DFT results

Crystal & Space group & Method & Bulk modulus [GPa] & lab value \\
\hline
Tc2N & P63/mmc & r²SCAN & 366 & - \\
Sc3Bi2Se & Immm & r²SCAN & 69 & - \\
cubic BaFeO3 & Pm-3m & r2SCAN+U & 149 & bulk modulus 120 GPa (powder X-ray diffraction in a diamond-anvil cell to 50 GPa) \\
ZrV3O9 & Cc & r2SCAN+U & 35 & - \\
Ru2VGa & Fm-3m & r²SCAN & 261 & - \\
Ni3GeS & Pnma & r2SCAN+rVV10 & 131 & - \\
Ti2GeO6 & P42/mnm & r2SCAN+U+rVV10 & 245 & - \\
LiIO3 & P63 & r2SCAN+U & 36 & bulk modulus 33.5 GPa \\
MgZnNi3O8 & R3m & r2SCAN+U & 140 & - \\
RuBe2 & P63/mmc & r²SCAN & 209 & - \\
NiMnP2O7 & C2 & r2SCAN+U & 137 & - \\
Cu2ZrSe2S & C2/m & r²SCAN & 55 & - \\